Compound	Symmetry	Method	Shear modulus [GPa]	Young's modulus [GPa]	Poisson ratio	Density [g/cm³]	Hydrostatic bulk modulus [GPa]	Universal anisotropy index	experiment
TbRu₂P₂	I4/mmm	r²SCAN	108	269	0.24	9.02	169	0.29	-
CaSiB	P6̄m2	r²SCAN	86.9	202	0.16	2.75	95.1	0.31	-
Ca₂Pt₃AuGe₄	P4̄m2	r²SCAN	24.7	69.2	0.40	9.97	112	1.0	-
HfZrFeGe₂	C2/m	r²SCAN	81.3	205	0.26	9.21	141	0.43	-
YAgOS	Pcca	r²SCAN	32.1	85.1	0.33	5.86	80.8	3.9	-
CuAl	C2/m	r²SCAN	57.7	151	0.31	5.74	131	0.60	CuAl (body-centred orthorhombic): Young's modulus = 138 GPa; CuAl (η, C2/m): density = 5.31 g/cm³
NdY₃S₆	P2₁/m	r²SCAN	35.6	92.5	0.30	4.21	75.6	0.28	-
Nb₆Ir₇Al₁₆	Fm3̄m	r²SCAN	100	256	0.28	8.81	189	0.16	-
CrTaO4	P2/c	r2SCAN+U	101	262	0.30	7.69	221	0.45	CrTaO4 (alloy, P42/mnm): shear modulus = 107 GPa, Young's modulus = 268 GPa, bulk modulus = 181 GPa
polonium (Po)	Pm3̄m	r2SCAN+rVV10	9.0	25.5	0.42	9.51	52.7	17	density = 9.31 g/cm³ (simple cubic, 298 K)
YNi₃Al₂	P6/mmm	r²SCAN	71.5	182	0.28	5.99	136	0.01	-
Sr3B2S6	C2/c	r²SCAN	22.3	56.2	0.26	3.07	39.1	0.34	-
YRh₃B₂	P6/mmm	r²SCAN	113	291	0.28	8.87	225	0.27	-
TaSeS	P-3m1	r2SCAN+rVV10	29.7	74.2	0.25	7.73	35.5	5.9	-
MgV₂O₅	Cmcm	r2SCAN+U	41.6	111	0.33	3.39	108	2.0	-
ZrTi₄Mn	C2/m	r²SCAN	62.5	161	0.29	5.56	125	0.14	-
AgZnGaTe₃	Cm	r2SCAN+rVV10	19.4	51.6	0.33	5.87	49.8	0.81	-
LaYZn₂As₂O₂	P4mm	r²SCAN	33.5	88.0	0.31	6.19	76.4	2.0	-
Zr₃Ti₂Ni₃	P6₃/mcm	r²SCAN	44.0	119	0.35	6.84	135	0.39	-
TiNi	P31m	r²SCAN	40.4	112	0.39	6.64	162	0.38	TiNi (martensite, P21/m): Poisson's ratio = 0.33 (typical value for wire); TiNi (phase not stated): shear modulus = 27 GPa (parent (austenite) phase), density = 6450 kg/m³, bulk modulus = 140 GPa; TiNi (phase not stated): Young's modulus = 82 GPa
ScCu	Pnma	r²SCAN	30.3	81.8	0.35	5.11	89.1	0.56	-
Y₂Zn₃	Cmcm	r²SCAN	38.5	97.3	0.26	5.80	67.1	0.48	-
Sc₂RuGa₈	P4/mmm	r²SCAN	51.8	131	0.27	6.70	94.4	0.19	-
calcium diazenide (CaN₂)	C2/c	r²SCAN	40.2	103	0.28	2.92	76.8	1.6	CaN2 (I4/mmm): bulk modulus = 89 GPa (298 K, synchrotron powder XRD in a diamond-anvil cell)
Ti3Ir2Pt	Cmmm	r²SCAN	89.4	238	0.33	13.3	233	0.25	-
YbMnSb₂	P4/nmm	r²SCAN	33.1	80.1	0.21	7.90	44.4	0.26	-
Sc₅HfIn₆	Immm	r²SCAN	47.4	118	0.24	6.84	76.9	0.41	-
C8H14K2O12	P21/c	r2SCAN+rVV10	12.1	30.6	0.27	1.84	21.9	0.79	-
Ag₅Zn	R32	r²SCAN	26.1	72.2	0.38	9.99	104	0.58	-
Ba₂Ir₇O₁₈	P1̄	r²SCAN	71.8	185	0.29	9.67	142	0.56	-
C15H10CsNO5	P21	r2SCAN+rVV10	5.4	14.7	0.37	2.09	16.2	1.8	-
Y₃BiSb₂	P3̄m1	r2SCAN+rVV10	39.5	98.3	0.24	6.62	64.0	1.1	-